crystal; space group; case; method; remark; result; experiment
HfN₅Y₄ (110); I4/m; 16.0-Å-thick slab; r²SCAN; -; theoretical E_gap 0.00 eV; -
Ba₂CuO₄Zn; P4/mmm; neutral oxygen vacancy defect (v_O) (5-fold site), 32-atom cell, μ_i = μ_i(pure element); SevenNet-l3i5 (machine-learned potential); -; formation energy 3.84 eV; -
Sn₂SrTe₃ (112̄0); P3̄m1; 6.8-Å-thick slab; r²SCAN; -; surface energy per unit area 0.49 J m-2; -
As₂NiSr; Cmcm; -; r2SCAN-L; -; theoretical E_gap 0.00 eV; -
α-vanadium pentoxide; -; -; r2SCAN+rVV10; doubtful: it relaxed to a cell whose proportions differ from the given one's by over 8%; volume per atom 12.3 Å³ per atom; volume = 12.65 Å³/atom (diffraction)
Zr6Ru5Pd; Immm; -; PET-MAD-S 1.6 (machine-learned potential); -; bulk modulus K 135 GPa; -
SrAgBi; F-43m; (110) surface, 5.0 Å film; PBEsol; -; EA 2.73 eV; -
MgRa₂Sb₂; Ibam; radium-site barium (Ba_Ra), substitution level 1/12; RS-DDH; -; "theoretical largest spacing between adjacent energy levels near the Fermi level 1.229 eV; theoretical HOMO-LUMO gap 1.229 eV"; -
CrMn₄W; F4̄3m; neutral antisite chromium on the tungsten sublattice (Cr_W), supercell of 24 atoms; r²SCAN; -; DOS within ~0.4 eV of E_F 1.312 states/eV per atom; -
KNaPdSe2; Cmc21; -; PBEsol; -; formation energy from the elements -0.84 eV per atom; -
AlB2-type uranium diboride; -; uranium-site lanthanum (La_U), substitution level 1/12; PET-OMat-S (machine-learned potential); -; substitution energy 1.99 eV; -
ScTe₂; C2/m; -; r²SCAN; -; volume per atom 27.6 Å³ per atom; -